Calculated properties

Within vdW-DF2, Hf3RuZn2 (P4/mmm) is found to have a volume per atom of 18.5 Å3/atom.
Within r2SCAN meta-GGA, RbHg4P2Bi (R-3m) (remark: without LO-TO splitting) is found to have a highest phonon wavenumber at q = 0 (without LO–TO splitting) of 211 1/cm.
Within HISS, Si7C (Amm2) is found to have a volume per atom of 17.2 Å3/atom.
Within DFT (PBEsol), Li2LuO6Cl (R-3) (under 8 GPa) is found to have a volume per atom of 9.2 Å3/atom.
Within r2SCAN meta-GGA, Ir5Pt (Cmmm) ((001) in-plane biaxial strain of -1%) (remark: without LO-TO splitting) is found to have a highest phonon wavenumber at q = 0 (without LO–TO splitting) of 202 1/cm.
rock-salt AlAs was studied in rev-vdW-DF2, where its volume per atom equals 18.6 Å3/atom. Experiment gives AlAs (F-43m) a volume of 22.67 Å³/atom (diffraction).
Within vdW-DF3-opt2, ScAuSe2 (P-3m1) is found to have a volume per atom of 21.3 Å3/atom.
Within r2SCAN meta-GGA, In3Ga5P2As6 (R3m) (+1.6% biaxial strain in the (0001) plane) is found to have a calculated band gap of 0.25 eV.